First-principles data

CdZn₃Se₂Te₂ (R3m) was studied in DSH, where its theoretical band gap equals 1.2 eV. Ti₃MoSi₂ (Fmm2) (uniaxial strain ∥ [010]: -1%) was studied in r²SCAN+SOC, where its density of states within about 0.2 eV of the Fermi level equals 0.719 states/eV per atom, its energy relative to the unstrained cell equals 1.408 meV/atom and its uniaxial stress, positive in tension equals -3.033 GPa. Within DFT (PBEsol), Y₃ZnIn₂Al₃ (P-62m) is found to have a bulk modulus of 75 GPa. GdNi4In (F-43m) was studied in DFT (r2SCAN), where its lowest optical phonon at the zone centre (negative if imaginary) equals 113.4 cm⁻¹. Hf₂TiC₂ (R-3m) was studied in DFT (r2SCAN), where its energy of formation equals -0.9 eV per atom. Ag₄Zn₂Si₂Se₇S (P1) was studied in DFT (r2SCAN), where its bulk modulus equals 57 GPa. Ba₂CaRuS₆ (I4/m) was studied in SevenNet-l3i5 (machine-learned potential), where its elastic constant C44 equals 15.09 GPa, its Poisson's ratio (Hill average) equals 0.352, its longitudinal speed of sound in a polycrystal equals 4.263 km/s, its transverse speed of sound in a polycrystal equals 2.034 km/s and its elastic Debye temperature equals 235.1 K. Cu3TaS3Te (R3m) was studied in hybrid DFT (HSE06), where its volume equals 23 Å³ per atom. When CaPdF6 (R-3) is measured, the volume is 14.18 Å³/atom (diffraction). Within DFT (PBEsol), CaPdF₆ (Fm-3m) is found to have a volume of 18 Å³ per atom. Within DFT (PBEsol), K2CuI (Cmcm) is found to have a theoretical band gap of 0.0 eV. Within DFT (r2SCAN), GaB₃P₂Sb₂ (Cmm2) is found to have a density of 5.015 g/cm³, a mean distance to the nearest neighbour of 2.146 Å, a lattice constant a of 7.164 Å, a lattice constant b of 7.277 Å, a lattice constant c of 5.177 Å and a mean distance from the Ga site to its 4 nearest neighbours of 2.368 Å. Mg₂CdBN₃ (P6₃/mmc) was studied in PET-OMat-S (machine-learned potential), where its elastic constant C44 equals 24.85 GPa, its Poisson's ratio (Hill average) equals 0.357, its longitudinal speed of sound in a polycrystal equals 6.120 km/s, its transverse speed of sound in a polycrystal equals 2.887 km/s and its elastic Debye temperature equals 401.3 K. Within DFT-LDA, Li₅Br₄F (R-3m) is found to have a theoretical band gap of 4.1 eV. ScAgF4 (P4/mmm) was studied in MS-PBEl (remark: doubtful), where its hole mass (harmonic mean over directions) equals 4.712 m_e. ZrNb₂Mo (P4/mmm) was studied in DFT (PBEsol), where its elastic Debye temperature equals 311.8 K. Within DFT (PBEsol), LuTaC₂ (R-3m) is found to have a volume of 12 Å³ per atom.